Calculated properties

compound  symmetry  case  theory  remark  result  experiment
LaMnO3  Pm-3m  -  MACE-MPA-0 (machine-learned potential)  -  average volume per atom 12 Å³ per atom  LaMnO3 (Pnma): volume = 12.14 Å³/atom (diffraction)
CdZn5S3Se3  Cm  -1.5% biaxial strain in the (001) plane  PBE  -  hole effective mass (harmonic mean over directions) 0.343 mₑ  -
rhombohedral Pt-Pd-Ni compound PtPdNi₂  R3m, rhombohedral  on the lattice of FePdNi2  PBEsol  -  magnetic moment per atom 0.5 μB/atom  -
orthorhombic Ti-Ta-Nb-Ru compound TiTaNbRu₃  Pmm2, orthorhombic  -2.25% biaxial strain in the (001) plane  PBEsol  -  maximum first-shell bond length around tantalum 3.353 Å; strain perpendicular to the (001) plane 2.650 %  -
copper(II) oxide  -  two-dimensional structure  MS2  -  electronic density of states near the Fermi level (within about 0.2 eV) 0.407 states/eV per atom  -
PbSiAs2  R3m  -  PBE+D3  doubtful: it includes the strain energy of another functional's geometry  enthalpy of formation 0.1 eV per atom  -
cubic W-Mn compound WMn  Pm-3m, cubic  -  PBE  not the ground state; doubtful: it includes the strain energy of another functional's geometry  energy relative to the Cmmm phase 3.55 meV per atom  -
tetragonal barium tantalum iridium oxide Ba₂TaIrO₆  P4/mmm, tetragonal  +4.5% biaxial strain in the (001) plane  r2SCAN  -  strain perpendicular to the (001) plane -1.710 %  -